PBEsol+SOC run on VPb2Cl6 (C2/m) finished: largest atomic spin magnetic moment = 2.570 Bohr magnetons, maximum absolute m_orb over all atomic sites = 0.066 Bohr magnetons
WC run on Sr2LuFeO6 (Fm-3m) (remark: not the ground state) finished: largest atomic spin magnetic moment = 2.311 Bohr magnetons
r2SCAN+rVV10 run on Mg4MnSe2Te3 (Imm2), same cell size and shape as Cd4MnSe2Te3 finished: largest atomic spin magnetic moment = 4.607 Bohr magnetons
HSE06 run on CuZnSn2O6 (R3) finished: largest atomic spin magnetic moment = 0.681 Bohr magnetons
B3PW91 run on Ca2LaRuO6 (P-1) (remark: not the ground state) finished: largest atomic spin magnetic moment = 2.176 Bohr magnetons
r2SCAN+rVV10 run on CrTiSi3C5 (P3m1), (0001) plane strained biaxially by +1%, remaining dimensions unchanged finished: largest atomic spin magnetic moment = 1.831 Bohr magnetons, strain energy per atom = 3.491 meV atom⁻¹, average of the two in-plane principal stresses (tension taken as positive) = 4.954 GPa
MVS run on Fr2Mn2BrCl5 (Amm2) (remark: not the ground state) finished: largest atomic spin magnetic moment = 4.544 Bohr magnetons
r2SCAN+rVV10 run on Ba3NiO4 (R-3c), +2.4% uniaxial strain along [11-20], other dimensions held finished: largest atomic spin magnetic moment = 1.381 Bohr magnetons
r2SCAN+SOC run on Mg8Sr3Er (P-4m2) finished: largest atomic spin magnetic moment = 2.594 Bohr magnetons, maximum absolute m_orb over all atomic sites = 1.048 Bohr magnetons
HSE06 run on FrOsF6 (R-3m) (remark: doubtful: two programs disagree under PBEsol) finished: largest atomic spin magnetic moment = 1.728 Bohr magnetons
r2SCAN+rVV10 run on BaFeSO6 (P312) finished: largest atomic spin magnetic moment = 1.698 Bohr magnetons
AM05 run on MgCr2SnO6 (R3), same cell size and shape as MnCr2SnO6 finished: largest atomic spin magnetic moment = 2.898 Bohr magnetons
HISS run on Ag2TiInO4 (C2/m), same cell size and shape as Ag2CrInO4 finished: largest atomic spin magnetic moment = 0.778 Bohr magnetons
HSE06 run on V2SiO5 (I4_1/amd), ε_[001] = -3%, uniaxial finished: largest atomic spin magnetic moment = 1.881 Bohr magnetons
LDA+U run on CoC2N2S2 (P-1) finished: largest atomic spin magnetic moment = 2.415 Bohr magnetons [experimental value: CoC2N2S2 (C2/m): ordered moment = 3.018 μB (for Co, 1.5 K, powder neutron diffraction)]
r2SCAN+D3(BJ) run on NdHI2 (P63/mmc), +2.25% shear strain between [11-20] and [0001] (remark: doubtful: the cell isn't fully relaxed) finished: largest atomic spin magnetic moment = 2.944 Bohr magnetons, strain energy per atom = -16.16 meV atom⁻¹, shear stress τ = 0.150 GPa
HSE06 run on CuCrO2 (Cmcm) (remark: doubtful) finished: largest atomic spin magnetic moment = 2.613 Bohr magnetons [experimental value: CuCrO2 (R-3m): ordered moment = 2.8 μB (single crystal, for Cr, 5 K, neutron diffraction)]
PBEsol+SOC run on MgVI4 (R-3m) finished: largest atomic spin magnetic moment = 2.644 Bohr magnetons, maximum absolute m_orb over all atomic sites = 0.026 Bohr magnetons
HSE06 run on Cd2MnS3 (P6_3mc), same cell size and shape as Cd2ZnS3 finished: largest atomic spin magnetic moment = 4.493 Bohr magnetons
r2SCAN+rVV10 run on NiC2N2SeS (Cm), uniaxially strained by +3% along [010], zero transverse strain finished: largest atomic spin magnetic moment = 1.472 Bohr magnetons, strain energy per atom = 2.220 meV atom⁻¹, uniaxial normal stress (compression negative) = 1.387 GPa
HISS run on MnTe2 (P-3m1), same cell size and shape as VTe2 finished: largest atomic spin magnetic moment = 4.136 Bohr magnetons [experimental value: unstrained MnTe2 (cubic, Pa-3): ordered moment = 5 μB (for Mn, 4.2 K)]
HISS run on A-Gd2O3, (10-10) plane strained biaxially by -3.6%, remaining dimensions unchanged finished: largest atomic spin magnetic moment = 6.901 Bohr magnetons, strain energy per atom = 40.11 meV atom⁻¹, average of the two in-plane principal stresses (tension taken as positive) = -13.69 GPa
HSE06 run on CdLa2VO6 (R-3), same cell size and shape as MgLa2VO6 finished: largest atomic spin magnetic moment = 0.809 Bohr magnetons
AM05 run on magnetite (Fe3O4) (Fd-3m), under an applied pressure of 20 GPa (remark: doubtful: the run may have ended in a false, metastable or unconverged electronic or spin state) finished: largest atomic spin magnetic moment = 3.218 Bohr magnetons [experimental value: Fe3O4 (Fd-3m) at ambient pressure: ordered moment = 3.82 μB (for Fe, A site, polarized neutron diffraction)]